Calculated properties

In the lab, C2F6Hg2O6S2 (P-1) shows a volume of 15.53 Å³/atom (diffraction).
Task: estimate the r2SCAN+D3(BJ) result for C2F6Hg2O6S2 [P-1].
Answer: V/N 14.5 Å^3/atom

Task: estimate the DFT (PBEsol) result for In3Ga2P2As3 [#160].
Answer: V/N 24.9 Å^3/atom

Q: What does PET-MAD-S 1.6 (machine-learned potential) give for Au2PSe [#166]?
A: The V/N is 18.7 Å^3/atom.

Q: What does DFT (PBEsol) give for FeCo4Ni2Pd [#6]?
A: The V/N is 11.2 Å^3/atom.

Q: What does rev-vdW-DF2 give for HfVSe2Te2 [P3m1]?
A: The V/N is 24.8 Å^3/atom.

Q: What does DFT (PBEsol) give for CaCoNiPb2 [#131]?
A: The V/N is 21.3 Å^3/atom.

Task: estimate the r2SCAN meta-GGA result for CaMg2S3 [#12].
Answer: V/N 19.4 Å^3/atom

Q: What does PET-MAD-S 1.6 (machine-learned potential) give for CsAgC2 [P42/mmc]?
A: The V/N is 30.5 Å^3/atom.